Calculated properties

[Boltzmann equation in PET-MAD, on a structure that the potential relaxed and DFT didn't] CsSrBiO3 [P3], temperature: 300: average κ_L at 300 K (MLIP, BTE) = 1.28 W/mK, phonon thermal conductivity in the direction of highest conductivity at 300 K from Boltzmann transport calculations with an ML potential = 1.65 W/mK, κ_L along the lowest-κ direction at 300 K (MLIP, BTE) = 0.54 W/mK, ratio of maximum to minimum directional lattice thermal conductivity at 300 K from the Boltzmann transport equation with a machine learning interatomic potential = 3.08, direction-averaged LTC in the isotopically pure limit at 300 K (MLP-based phonon BTE) = 1.28 W/mK, mean relative phonon linewidth at 300 K (BTE, machine-learning potential) = 4.70 %
[Boltzmann equation in PET-MAD, on a structure that the potential relaxed and DFT didn't] K5TlCd2Ga2Se8 [P21], temperature: 300: relative weight of the Wigner coherence term in κ_lat at 300 K (BTE with an ML interatomic potential) = 66.71 %, 4ph share of the total scattering rate of heat-carrying phonons at 300 K (phonon BTE with an ML potential) = 20.0 %, MFP below which phonons contribute 50% of κ_lat at 300 K (ML potential, BTE) = 3.5 nm, κ_lat (a axis, 300 K, MLIP-BTE) = 0.22 W/mK, lattice thermal conductivity κ_b at 300 K from BTE calculations with an ML potential = 0.32 W/mK, c-axis κ_lat at 300 K from Boltzmann transport with a machine-learned force field = 0.19 W/mK
[Boltzmann equation in r²SCAN] ZnGa2SiN4 [I-42m], temperature: 300, grain: 20: direction-averaged lattice contribution to the thermal conductivity at 300 K from Boltzmann transport theory at the r2SCAN level = 73.92 W/mK, κ_lat along the lowest-conductivity axis (T = 300 K, BTE, r²SCAN) = 73.66 W/mK, lattice thermal conductivity anisotropy ratio κ_max/κ_min at 300 K (BTE, r2SCAN) = 1.01, mean fractional phonon linewidth at T = 300 K from r²SCAN Boltzmann transport calculations = 0.49 %, ratio of coherence conductivity κ_c to total lattice thermal conductivity κ_L at 300 K (BTE with the r2SCAN functional) = 0.19 %, direction-averaged κ_L (r2SCAN, 300 K, 20 nm grains) = 8 W/mK
[DFT-HSE06] NaHf3Pt3CuSn2Sb2 [R3m], temperature: 300: highest principal lattice thermal conductivity at 300 K from the Peierls–Boltzmann equation with the HSE06 hybrid functional = 7.38 W/mK, κ_L,avg (300 K, isotopically pure, BTE, HSE06) = 5.80 W/mK, τ_4ph⁻¹/τ_tot⁻¹ for heat-carrying phonons at T = 300 K (HSE06, Boltzmann equation) = 4.7 %, Λ at κ_cum/κ_L = 0.5 (HSE06 phonon BTE, 300 K) = 33.4 nm, lattice thermal conductivity κ_a at 300 K (Boltzmann transport, HSE06 hybrid functional) = 7.38 W/mK, HSE06-BTE κ_l ∥ b at 300 K = 7.38 W/mK
[DFT-PBEsol] ScTi2Os3 [P4/mmm]: compression modulus = 233 GPa
[DFT-r2SCAN] SrAl2C2 [P-3m1]: calculated smallest direct gap = 1.65 eV
[r²SCAN+U] CuMgTiO4 [Imma]: D_calc = 4.36 g/cm3, energy relative to competing phases = 71 meV/atom
[DFT-HSE06] LiNb3O8 [C2/c]: average volume per atom = 11 A^3/atom [observed: LiNb3O8 (P21/c): volume = 11.40 Å³/atom (diffraction)]
[DFT-r2SCAN] β-Y2Si2O7 [C2/m]: shear modulus = 62 GPa, modulus of elasticity in tension = 164 GPa [observed: shear modulus = 65 GPa, Young's modulus = 170 GPa]
[DFT-r2SCAN] Mg6NbO8 [Cmmm]: average volume per atom = 10 A^3/atom
[DFT-r2SCAN] Sn2OF5 [C2]: D_calc = 4.51 g/cm3, energy relative to competing phases = 163 meV/atom, cohesive energy per atom = 4.05 eV/atom, Fermi-level density of states = 0.14 per eV per atom
[DFT-HSE06] Cu2Ti3Nb2O12 [P-1], non-spin-polarized: calculated band-gap energy = 1.6 eV
[DFT-HSE06] AgCd2AlS4 [I-42m]: calculated band-gap energy = 2.5 eV
[HSE06, on the structure from r²SCAN] Gd5Sc3O12 [P-1]: clamped-ion dielectric permittivity ε(∞) = 4.17
[DFT-r2SCAN] TaVSi [Pnma]: shear modulus = 130 GPa, modulus of elasticity in tension = 326 GPa
[r²SCAN, quasi-harmonic to first order] Y2WN4 [Pnma]: mean linear thermal expansion coefficient at 300 K from r2SCAN = 5.9 ppm/K, average linear thermal expansion coefficient from 300 to 1000 K calculated with r2SCAN = 6.9 ppm/K, r2SCAN Grüneisen parameter γ at 300 K = 1.15, (∂P/∂T)_V at 300 K (r2SCAN) = 2.31 MPa/K